Computed values

ordered Mg$_{0.25}$Zn$_{0.75}$O (Pmn2$_{1}$) / an optimally tuned hybrid with spin-orbit coupling / calculated band gap: 4.17 eV [expt.: Mg0.25Zn0.75O (alloy, P63mc): band gap = 3.83 eV (film, optical absorption)]
Sb$_{2}$Se$_{2}$S (Pnma) / hybrid DFT (HSE06) / calculated band gap: 1.58 eV [expt.: Sb2Se2S (alloy, Pnma): band gap = 1.25 eV (nanostructure, optical absorption)]
HoAuTeS (P3m1) / hybrid DFT (HSE06) (remark: 4f levels left out) / calculated band gap: 1.63 eV
MgTi$_{2}$Rh$_{3}$ (P4/mmm) / DFT (r2SCAN) / calculated band gap: 0.00 eV
La3In5O12 (Ia-3d), no spin / hybrid DFT (HSE06) / calculated band gap: 3.71 eV
Pr$_{3}$NbO$_{4}$I$_{6}$ (P6$_{3}$/m) / r²SCAN+rVV10 (remark: 4f levels left out) / calculated band gap: 1.42 eV
In$_{24}$MoSi$_{23}$O$_{72}$ (C2) / hybrid DFT (HSE06) / calculated band gap: 2.14 eV
YCu$_{2}$ScTe$_{4}$ (P2/m) / hybrid DFT (HSE06) / calculated band gap: 0.75 eV
Nb$_{2}$Si (I4/mcm) / DFT (r2SCAN) / calculated band gap: 0.00 eV
rhombohedral Al$_{4}$C$_{3}$ / DFT (r2SCAN) / calculated band gap: 1.71 eV [expt.: band gap = 2.3 eV (single crystal, optical absorption)]
BaMo3Se3 (P63/m) / DFT (r2SCAN) / calculated band gap: 0.00 eV
ordered In$_{0.125}$Ga$_{1.875}$MoO$_{6}$ (Fmm2) / r²SCANh / calculated band gap: 1.88 eV
Sc$_{23}$Al$_{40}$AsO$_{96}$ (C222) / hybrid DFT (HSE06) / calculated band gap: 5.02 eV
CdZn$_{2}$Te$_{2}$S (Cmc2$_{1}$) / hybrid DFT (HSE06) / calculated band gap: 2.21 eV
Ba$_{2}$CaWO$_{6}$ (I4/m) / DD-r²SCANH with spin-orbit coupling / calculated band gap: 5.28 eV [expt.: band gap = 3.6 eV (powder, diffuse reflectance)]
Pb$_{4}$SBr$_{6}$ (Cm) / hybrid DFT (HSE06) / calculated band gap: 2.87 eV